First-principles data

r2SCAN meta-GGA run on Ta2CoB2 in Immm finished: mean Bader charge on tantalum atoms = 1.30 e, mean Bader charge on cobalt atoms = -0.43 e, mean Bader charge on boron atoms = -1.09 e
r2SCAN meta-GGA run on Al3GaZn4Sr2 in P-4m2 finished: 11 component of the elastic stiffness tensor in Voigt notation = 113 GPa, 12 component of the elastic stiffness tensor in Voigt notation = 13.7 GPa, 13 component of the elastic stiffness tensor in Voigt notation = 44.2 GPa, 33 component of the elastic stiffness tensor in Voigt notation = 96.1 GPa, 44 component of the elastic stiffness tensor in Voigt notation = 36.9 GPa, 66 component of the elastic stiffness tensor in Voigt notation = 33.4 GPa
r2SCAN+U run on PbNi(SeO4)2 in R-3 finished: effective mass of electrons = 0.69 mₑ
r2SCAN+rVV10 shifted to the HSE06 gap run on C15H14CoN2O4 in P-1 finished: static refractive index n(0) = 1.76, electronic contribution to the dielectric constant = 3.09, n(589 nm) = 1.82, long-wavelength birefringence = 0.365, birefringence at a wavelength of 589 nm = 0.470, Abbe number = 12
r2SCAN+rVV10 run on UGa2SrCl8 in P2/m finished: magnitude of ms(U) with SOC = 1.76 μ_B, total spin magnetization with SOC = 1.90 μB per formula unit
r2SCAN meta-GGA run on Sn4Ga3MgBa2 in P-4m2 finished: N(EF) including spin-orbit coupling = 0.29 per eV per atom
r2SCAN+rVV10 run on NaSbTe2 in R-3m, 121Sb Mössbauer spectrum finished: Sb IS vs. InSb = -7.21 mm/s, e²qQ for Sb = -0.75 mm/s, Vzz(Sb) = 1.72 ×10²¹ V/m², asymmetry parameter of the electric field gradient at Sb = 0.00
r2SCAN+rVV10 run on Y3AsSe6 in Cmc21 finished: modulus of rigidity = 24.4 GPa, modulus of elasticity = 63.5 GPa, Poisson's ratio (μ) = 0.30, ρ = 5.20 g cm⁻³, bulk modulus = 53.0 GPa, A^U = 0.39
r2SCAN meta-GGA run on V4W3 in I4/mmm finished: modulus of rigidity = 46.4 GPa, modulus of elasticity = 131 GPa, Poisson's ratio (μ) = 0.41, ρ = 12.5 g cm⁻³, bulk modulus = 243 GPa, A^U = 3.0
r2SCAN meta-GGA run on Al2MgLa3 in P-3m1 finished: ε2 at 0.5 eV excluding the intraband (Drude) term = 48, ε2 at 0.75 eV excluding the intraband (Drude) term = 23, ε2 at 1 eV excluding the intraband (Drude) term = 34, ε2 at 1.25 eV excluding the intraband (Drude) term = 38, ε2 at 1.5 eV excluding the intraband (Drude) term = 35, ε2 at 2 eV excluding the intraband (Drude) term = 25
r2SCAN meta-GGA run on GaNaPH in P3m1 finished: atomic volume = 17.3 Å³/atom
r2SCAN shifted to the HSE06 gap run on BiMgO2F in P4mm finished: static refractive index n(0) = 1.94, electronic contribution to the dielectric constant = 3.76, n(589 nm) = 1.99, long-wavelength birefringence = 0.119, birefringence at a wavelength of 589 nm = 0.129, Abbe number = 25
r2SCAN+U+rVV10 run on Mn5PbBr12 in C2/m finished: effective mass of electrons = 1.80 mₑ
GW (G₀W₀@r2SCAN) run on CaIn2O4 in Fd-3m finished: theoretical bandgap = 4.04 eV [experiment: CaIn2O4 (orthorhombic, Pnma): band gap 3.88 eV (powder, diffuse reflectance)]
r2SCAN meta-GGA run on In9Ag2Ba in P6/mmm finished: ε2 at 0.5 eV excluding the intraband (Drude) term = 114, ε2 at 0.75 eV excluding the intraband (Drude) term = 82, ε2 at 1 eV excluding the intraband (Drude) term = 68, ε2 at 1.25 eV excluding the intraband (Drude) term = 52, ε2 at 1.5 eV excluding the intraband (Drude) term = 36, ε2 at 2 eV excluding the intraband (Drude) term = 19
r2SCAN+U run on Sr2SnVO6 in P21/c finished: effective mass of electrons = 3.60 mₑ
r2SCAN meta-GGA run on La2CrNpS6 in P21/c finished: atomic volume = 23.4 Å³/atom
r2SCAN meta-GGA run on Bi2RhMg in P-3m1 finished: partial DOS of Rh 4d states at EF per eV and Rh atom = 0.36, partial DOS of Bi 6s states at EF per eV and Bi atom = 0.025, partial DOS of Bi 6p states at EF per eV and Bi atom = 0.47
r2SCAN with spin–orbit coupling run on C14H8AgN3O3 in P-1 finished: spin-splitting energy ΔE (VB) = 0.00 meV, valence-band spin-splitting coefficient α = 0.00 eV Å, conduction-band spin splitting Δc = 0.00 meV, linear spin-splitting coefficient of the conduction band = 0.00 eV Å
HSE06 hybrid DFT run on SiO2 in C2/m finished: theoretical minimum direct band gap = 7.65 eV, theoretical band gap in the presence of spin-orbit coupling = 7.65 eV [experiment: SiO2 (P42/mnm): optical gap 8.75 eV (single crystal, 290 K, optical absorption threshold); SiO2 (phase not stated): band gap 9.0 eV (300 K)]
r2SCAN meta-GGA run on PbAlOsO6 in P312 finished: nearest-neighbour bond length d(Al–O) = 1.89 Å, nearest-neighbour bond length d(Os–O) = 1.89 Å, nearest-neighbour bond length d(Pb–O) = 2.49 Å
r2SCAN meta-GGA run on AuCs3F7 in P4/mbm finished: volume magnetization μ0M = 0.051 T
r2SCAN meta-GGA run on In4NiMg in Cmcm finished: partial DOS of Ni 3d states at EF per eV and Ni atom = 0.34, partial DOS of In 5s states at EF per eV and In atom = 0.073, partial DOS of In 5p states at EF per eV and In atom = 0.30
r2SCAN meta-GGA run on CuRhYSi2 in I-4m2 finished: σ_abs/V for a small spherical nanoparticle in water at λ = 400–700 nm = 23 μm²/μm³, σ_abs/V for a small spherical nanoparticle in water at λ = 700–1350 nm = 6.2 μm²/μm³
r2SCAN+rVV10 run on Ag2In2TeS3 in C2 finished: theoretical bandgap = 0.73 eV
r2SCAN meta-GGA run on AlAg3La2 in Fmmm finished: theoretical bandgap = 0.00 eV
r2SCAN meta-GGA run on IrLi2O4 in C2/m finished: largest local spin moment inside an integration sphere = 0.34 μ_B
r2SCAN meta-GGA run on LiSrPdP2 in I-4m2 finished: bulk resistivity times mean free path along the axis where the product is largest = 21.2 ×10⁻¹⁶ Ω m²
r2SCAN meta-GGA run on Sn3Rh4La2Ca in P-4m2 finished: electron occupation of the 5s subshell per tin atom = 1.4, mean energy of the filled tin 5s states measured from the Fermi level = -7.92 eV, electron occupation of the 5p subshell per tin atom = 2.8, mean energy of the filled tin 5p states measured from the Fermi level = -2.88 eV
r2SCAN meta-GGA run on YNi2Ge in Pnma finished: mean Bader charge on yttrium atoms = 1.66 e, mean Bader charge on nickel atoms = -0.57 e, mean Bader charge on germanium atoms = -0.51 e
r2SCAN meta-GGA run on ZnAuAgSr in R3m finished: modulus of rigidity = 22.1 GPa, modulus of elasticity = 58.3 GPa, Poisson's ratio (μ) = 0.32, ρ = 8.00 g cm⁻³, bulk modulus = 50.5 GPa, A^U = 0.66
r2SCAN meta-GGA run on FeCo5Ni2 in I4/mmm finished: volume magnetization μ0M = 1.80 T, spin polarisation at the Fermi level = -72 %